Q: What does r2SCAN0 give for ordered BaZr<sub>0.5</sub>Ti<sub>0.5</sub>O<sub>3</sub> (space group Fm-3m)?
A: The computed E<sub>g</sub> (direct) is 4.898 eV.

Q: What does GW (G₀W₀@PBEsol) give for ScAlO<sub>3</sub> (space group R3c) (+3% (0001) biaxial strain)?
A: The computed E<sub>g</sub> (direct) is 6.745 eV.

Task: estimate the r²SCAN result for WMoS2Se2 (space group P-6m2) (-1.5% biaxial strain in the (0001) plane).
Answer: computed E<sub>g</sub> (direct) 0.950 eV
Experiment gives WMoS2Se2 (alloy, P63/mmc) an optical gap of 1.74 eV (nanostructure, UV-Vis absorbance).

Q: What does GW (G₀W₀@PBEsol) give for BaTiO<sub>2</sub>S (space group P4/mmm) (lattice fixed to that of PbTiO<sub>2</sub>S)?
A: The computed E<sub>g</sub> (direct) is 2.209 eV.

Task: estimate the LDA result for rhombohedral LaAlO3 (space group R-3c).
Answer: computed E<sub>g</sub> (direct) 4.019 eV
When it is measured, the band gap is 5.6 eV (single crystal, optical measurement).

Q: What does PBEsol+D3(BJ) give for GaP (space group F-43m) (lattice fixed to that of GaAs)?
A: The computed E<sub>g</sub> (direct) is 1.008 eV.
Measurements on unstrained GaP (F-43m) find a smallest direct gap of 2.78 eV (298 K, at zone centre).

Q: What does LDA give for PtP<sub>2</sub>SnSe<sub>6</sub> (space group C2) (-0.5% [001] uniaxial strain)?
A: The computed E<sub>g</sub> (direct) is 0.684 eV.

Task: estimate the LDA (VWN) result for Mg2CdZnO4 (space group P4/mmm) (remark: doubtful: the gap is so narrow that the bands may be crossed or inverted).
Answer: computed E<sub>g</sub> (direct) 1.967 eV

Q: What does GW (G₀W₀@PBE) give for cubic perovskite SrTiO<sub>3</sub> (+2.4% (001) biaxial strain)?
A: The computed E<sub>g</sub> (direct) is 3.412 eV.
Measurements on unstrained SrTiO3 (Pm-3m) find a smallest direct gap of 3.85 eV (spectroscopic ellipsometry at room temperature).

Task: estimate the HSE06@PBE result for Mg<sub>2</sub>CdGe<sub>3</sub>O<sub>6</sub> (space group Cm) (at 9 gigapascals).
Answer: computed E<sub>g</sub> (direct) 1.515 eV

Task: estimate the PBE result for cubic Hf<sub>3</sub>N<sub>4</sub> (space group I-43d) (+1% (111) biaxial strain).
Answer: computed E<sub>g</sub> (direct) 1.017 eV
Experimentally, unstrained Hf3N4 (I-43d) has a band gap of 2.05 eV (soft X-ray absorption and emission spectroscopy).

Q: What does PBEsol give for 4H-SiC (space group P6<sub>3</sub>mc) (at 9 gigapascals)?
A: The computed E<sub>g</sub> (direct) is 3.264 eV.
When SiC (3C, F-43m) at ambient pressure is measured, the smallest direct gap is 6.0 eV (298 K).

Q: What does r²SCAN give for Sc<sub>2</sub>AlN<sub>3</sub> (space group P-3m1) (-0.8% [0001] uniaxial strain)?
A: The computed E<sub>g</sub> (direct) is 2.258 eV.

Task: estimate the HSE06 result for ordered AlSe<sub>0.75</sub>S<sub>0.25</sub> (space group P3m1) (+2.4% (0001) biaxial strain).
Answer: computed E<sub>g</sub> (direct) 2.424 eV

Task: estimate the LDA result for YScAlN<sub>3</sub> (space group Cm) (uniaxial ε_[010] = +3%, ε<sub>⊥</sub> = 0).
Answer: computed E<sub>g</sub> (direct) 0.904 eV

Q: What does PBE0 give for alpha-V<sub>2</sub>O<sub>5</sub> (space group Pmmn) (+1% (100) biaxial strain)?
A: The computed E<sub>g</sub> (direct) is 4.461 eV.
When unstrained V2O5 (Pmmn) is measured, the smallest direct gap is 2.3 eV (powder, diffuse reflectance).

Task: estimate the HSE06@PBE result for Al<sub>3</sub>B<sub>5</sub>N<sub>8</sub> (space group Cm).
Answer: computed E<sub>g</sub> (direct) 4.677 eV

Task: estimate the HSE06@PBE result for beta-NaS (space group P6<sub>3</sub>/mmc).
Answer: computed E<sub>g</sub> (direct) 2.329 eV

Task: estimate the SCAN result for WMoTe4 (space group Cm) (-1% biaxial strain in the (100) plane).
Answer: computed E<sub>g</sub> (direct) 1.020 eV

Q: What does rev-vdW-DF2 give for CdSn<sub>3</sub>O<sub>4</sub> (space group P4mm) (lattice fixed to that of MgSn<sub>3</sub>O<sub>4</sub>)?
A: The computed E<sub>g</sub> (direct) is 1.124 eV.

Task: estimate the r2SCAN0 result for GeSiC2 (space group P-4m2).
Answer: computed E<sub>g</sub> (direct) 3.555 eV

Task: estimate the GW (G₀W₀@PBEsol) result for ordered W<sub>0.5</sub>Mo<sub>0.5</sub>STe (space group Cm) (+0.75% (100) biaxial strain).
Answer: computed E<sub>g</sub> (direct) 1.398 eV

Task: estimate the r²SCAN result for cubic CsPbBr<sub>3</sub>.
Answer: computed E<sub>g</sub> (direct) 2.026 eV

Task: estimate the PBEsol result for Hf<sub>2</sub>GeO<sub>6</sub> (space group P-3m1).
Answer: computed E<sub>g</sub> (direct) 2.273 eV

Task: estimate the revPBE result for SnSi<sub>2</sub>O<sub>6</sub> (space group C2).
Answer: computed E<sub>g</sub> (direct) 3.575 eV

Task: estimate the mBJ result for PbSc<sub>2</sub>B<sub>2</sub>O<sub>7</sub> (space group R32) (uniaxial ε_[0001] = +2%, ε<sub>⊥</sub> = 0).
Answer: computed E<sub>g</sub> (direct) 5.758 eV

Q: What does HSE06 give for cubic AlP (-1.6% (001) biaxial strain)?
A: The computed E<sub>g</sub> (direct) is 4.087 eV.
Experimentally, unstrained AlP (F-43m) has a smallest direct gap of 3.62 eV.

Task: estimate the PBE+D3(BJ) result for Cd<sub>3</sub>SSe<sub>2</sub> (space group R3) (+3% (0001) biaxial strain).
Answer: computed E<sub>g</sub> (direct) 0.634 eV

Task: estimate the PBE+D3(BJ) result for ordered W<sub>0.5</sub>Mo<sub>0.5</sub>S<sub>1.5</sub>Se<sub>0.5</sub> (space group Cm).
Answer: computed E<sub>g</sub> (direct) 1.284 eV

Q: What does r²SCAN give for ordered Hg<sub>0.25</sub>Zn<sub>0.75</sub>S (space group P3m1)?
A: The computed E<sub>g</sub> (direct) is 1.351 eV.

Q: What does GFN1-xTB (tight binding) give for SnGeSi<sub>10</sub> (space group Cm)?
A: The computed E<sub>g</sub> (direct) is 0.319 eV.

Task: estimate the RPBE result for corundum-type In2O3 (space group R-3c).
Answer: computed E<sub>g</sub> (direct) 0.845 eV
In experiments on In2O3 (Ia-3), the band gap is 2.6 eV.